Calculations on hexagonal ordered Hf0.5Zr0.5PdAl (P-62m) with PET-OMat-S (machine-learned potential) yield a shear modulus (Hill average) of 47.35 GPa, a Young's modulus (Hill average) of 126.7 GPa, an elastic constant C11 of 198.1 GPa, an elastic constant C12 of 89.28 GPa, an elastic constant C13 of 118.3 GPa and an elastic constant C33 of 138.1 GPa.

Calculations on cubic potassium chloride (KCl) (Fm-3m) (at 3 GPa) with DFT (LDA) yield a hole mass (harmonic mean over directions) of 1.187 m_e.

With AM05, we obtain for diamond (C) a Poisson's ratio (Hill average) of 0.075, a Vickers hardness (empirical estimate) of 78.07 GPa, a longitudinal speed of sound in a polycrystal of 17.86 km/s, a transverse speed of sound in a polycrystal of 12.11 km/s and an elastic Debye temperature of 2207 K. Experimentally, C (Fd-3m) has a Poisson's ratio of 0.07 (diamond, 298 K), a microindentation hardness of 100 GPa (diamond), a longitudinal speed of sound of 18000 m/s, or 18 km/s (diamond, average value), a transverse speed of sound of 12.35 km/s (295 K, Voigt-Reuss-Hill average of measured elastic constants) and a Debye temperature of 1860 K (diamond).

With DFT (r2SCAN), we obtain for monoclinic As2H2O10PbRu2 (C2/m) (remark: not the ground state) a magnetic moment of 0.12 μB per atom.

With DFT (PBE), we obtain for BaAg2HfTe4 (Cmm2) (at 4 GPa) a lattice constant a of 8.428 Å, a lattice constant b of 10.22 Å, a lattice constant c of 5.713 Å, a density of 7.029 g/cm³, a mean distance to the nearest neighbour of 2.806 Å and a mean distance from the Hf site to its 4 nearest neighbours of 2.697 Å.

Calculations on monoclinic cadmium zinc oxide (CdZn2O3) (Cm) (uniaxially strained by -1.5% along [100]) with HSE06@PBE yield a computed smallest direct gap of 1.792 eV.

Calculations on orthorhombic ordered KTa0.5Nb0.5S3 (Pmm2) with DFT (PBE) yield a computed band gap of 0.00 eV.

With DFT (PBE), we obtain for RuIr2Co2 (I4/mmm) (remark: doubtful: it includes the strain energy of another functional's geometry) a formation energy of 0.04 eV per atom.

Calculations on monoclinic zinc hafnium tin oxide (Zn4HfSnO8) (P2/m) with DFT (PBE) yield a mean distance from the Zn site to its 6 nearest neighbours of 2.347 Å.

Calculations on rhombohedral yttrium iron rhodium silicide (Y4Fe3Rh6Si5) (R-3m) with DFT (PBE) yield a lattice constant a of 5.434 Å and a lattice constant c of 33.47 Å.

With PW91, we obtain for a sheet of Mo2SeS3 (+0.8% uniaxial strain along a shortest lattice vector) an electron affinity of 4.07 eV.

With hybrid DFT (HSE06), we obtain for a two-dimensional structure of manganese cadmium chloride (MnCdCl4) (keeping the MgCdCl4 lattice) an electron affinity of 3.17 eV.

Calculations on trigonal ordered Cd0.5Zn0.5Se (P3m1) with DFT (PBE) yield a computed smallest direct gap of 0.774 eV. Experimentally, Cd0.5Zn0.5Se (alloy, F-43m) has a band gap of 2.1 eV (experimental value quoted from Adachi's 2009 compilation).

Calculations on Ni8CO (P4/mmm) (+2% uniaxial strain along [001]) with DFT (PBEsol) yield a density of states within about 0.2 eV of the Fermi level of 1.360 states/eV per atom, a spin polarisation near the Fermi level of -43.28 %, a largest spin moment on one atom of 0.654 μB, an energy relative to the unstrained cell of 3.755 meV/atom and a uniaxial stress, positive in tension of 5.671 GPa.

With MEAM (force field), we obtain for fct FePt ((001) biaxial strain, ε_∥ = +1.5%, ε_⊥ = 0) a lowest optical phonon at the zone centre (negative if imaginary) of 164.8 cm⁻¹.

With DFT (PBEsol), we obtain for tetragonal Hg7S5Se2 (I-4m2) a volume of 26.5 Å³ per atom.